tetragonal TaNO [I4_1md, tetragonal] by DFT-PBEsol -> volume 13.0 Å3/atom; vs observed: TaNO (P21/c): volume = 10.76 Å³/atom (diffraction)
rhombohedral MgLu2IrO6 [R-3, rhombohedral] by DFT-PBEsol -> total magnetic moment per atom 0.08 μB/atom
triclinic C2INO [P-1, triclinic], at the lattice parameters of C2BrNO by DD-RSH-CAM -> calculated minimum vertical band gap 4.991 eV
tetragonal Fe2RuIn3 [P4/mmm, tetragonal] by DFT (LDA) (remark: doubtful: it includes the strain energy of another functional's geometry) -> E_form 0.20 eV/atom
monoclinic CaPbCdO2Cl2 [Cm, monoclinic] by r2SCAN+rVV10 (remark: doubtful) -> hole eff. mass (directional harmonic avg.) 1.047 m₀
tetragonal SrMgAg [P4/nmm, tetragonal] by HISS -> electronic DOS in a window of about ±0.2 eV centered on the Fermi energy 0.639 states/eV per atom
rhombohedral InGa2BSb4 [R3m, rhombohedral] by DFT-r2SCAN -> electronic DOS in a window of about ±0.2 eV centered on the Fermi energy 0.058 states/eV per atom
MoSi2-type Ti2Pd [I4/mmm], -2.25% uniaxial strain along [100] by rev-vdW-DF2 (remark: without LO-TO splitting) -> maximum zone-center phonon frequency (no LO-TO splitting) 312 cm-1
tetragonal LuOI [P4/nmm, tetragonal] by DD-r2SCANH -> calculated minimum vertical band gap 5.305 eV
scheelite-type CaMoO4 [I41/a], +3% uniaxial strain along [110] by DFT-PBEsol -> softest optical mode frequency at q = 0 (negative if unstable) 108.3 cm-1
tetragonal PdCu2 [I4/mmm, tetragonal] by DFT-r2SCAN -> 300 K lattice-scattering resistivity in the basal plane 2.253 uOhm cm, 300 K lattice-scattering resistivity along c 1.845 uOhm cm, dimensionless electron–phonon coupling λ_el-ph 0.100, mean free path of electrons at 300 K 50.52 nm
tetragonal SrAl2Te4 [P4/nbm, tetragonal], -2% (110) biaxial strain by DFT (LDA) -> volume 29.9 Å3/atom
monoclinic As2Se3 [C2/m, monoclinic] by SevenNet-0+D3(BJ) (machine-learned potential) -> volume 23.2 Å3/atom; vs observed: volume = 23.13 Å³/atom (diffraction)
SrMgAuGa [R3m] by DFT-PBEsol -> ρλ figure of merit for basal-plane transport 13.46 10⁻¹⁶ Ω m², ρλ product along [001] 30.75 10⁻¹⁶ Ω m², ν_H 0.262, aggregate compressional wave velocity V_P 3.234 km/s, polycrystalline shear wave velocity 1.837 km/s, Debye temperature from elastic wave velocities 208.2 K
tetragonal Ba2Ca4P2SbAs [I4mm, tetragonal] by DFT-HSE06 (remark: doubtful: it includes the strain energy of another functional's geometry) -> mixing enthalpy with respect to P4mm BaCa2PSb and P4mm BaCa2PAs 1.024 meV/atom
orthorhombic FeTeSe [Pmn2_1, orthorhombic] by PET-OMat-S (machine-learned potential) (remark: without LO-TO splitting) -> maximum zone-center phonon frequency (no LO-TO splitting) 276 cm-1
rhombohedral Au [R-3m, rhombohedral] by HISS+SOC -> calculated E_g 0.00 eV; vs observed: Au (Fm-3m): band gap = 0 eV (a metal, no gap)
tetragonal Ge2HfO4 [P4_2/mbc, tetragonal] by DFT-PBEsol -> E_form -2.13 eV/atom
orthorhombic TaSiC2 [Pmn2_1, orthorhombic] by MACE-MPA-0 (machine-learned potential) (remark: without LO-TO splitting) -> maximum zone-center phonon frequency (no LO-TO splitting) 552 cm-1
triclinic YCuMo2O8 [P-1, triclinic] by SOGGA -> volume 12.4 Å3/atom; vs observed: YCuMo2O8 (Pbca): volume = 14.91 Å³/atom (diffraction)
2H-GaP by DFT-HSE06 -> calculated minimum vertical band gap 2.198 eV; vs observed: GaP (P63mc): band gap = 2.19 eV (nanostructure, film, 10 K, photoluminescence excitation)
cubic TiTaWAl [F-43m, cubic] by PET-MAD-S 1.6 (machine-learned potential) -> E_form -0.16 eV/atom
hexagonal YAgP [P-6m2, hexagonal] by optPBE-vdW -> E_form -0.74 eV/atom
tetragonal Zr3GeO8 [I-42m, tetragonal], [001], [110] shear strain component = +1.5% by r2SCAN+rVV10 -> calculated E_g 4.58 eV
NiAs-type MgTe [P63/mmc], +0.5% biaxial strain in the (0001) plane by DFT-HSE06 -> calculated minimum vertical band gap 2.575 eV; vs observed: unstrained MgTe (F-43m): band gap = 3.5 eV (quoted in the Experimental column of Table 1)
trigonal NbV3CN3 [P3m1, trigonal] by DFT-PBEsol -> electron-phonon resistivity at 300 K 24.1 uOhm cm
Cd5SeTe4 [Imm2] by DFT-r2SCAN (remark: without LO-TO splitting) -> maximum zone-center phonon frequency (no LO-TO splitting) 177 cm-1
rhombohedral Cr2MoRu [R-3m, rhombohedral] by DFT (LDA) -> electronic DOS in a window of about ±0.4 eV centered on the Fermi energy 1.589 states/eV per atom
Ta4NbVC3 [P3m1] by DFT-PBEsol -> bulk modulus 256 GPa
hexagonal LaPt2Ag3 [P6/mmm, hexagonal] by SevenNet-l3i5 (machine-learned potential) (remark: without LO-TO splitting) -> maximum zone-center phonon frequency (no LO-TO splitting) 217 cm-1
rhombohedral ordered ZnS0.4Te0.6 [R3m, rhombohedral] by BEEF-vdW -> hole eff. mass (directional harmonic avg.) 0.228 m₀
tetragonal Cs2CdZrO4 [I-4, tetragonal] by DFT-r2SCAN -> D_calc 5.074 g/cm³, mean nearest-neighbour (NN) spacing 2.273 Å, a-axis length 6.355 Å, lattice constant c 8.647 Å, avg. NN distance at the Cs site (4 neighbors) 3.074 Å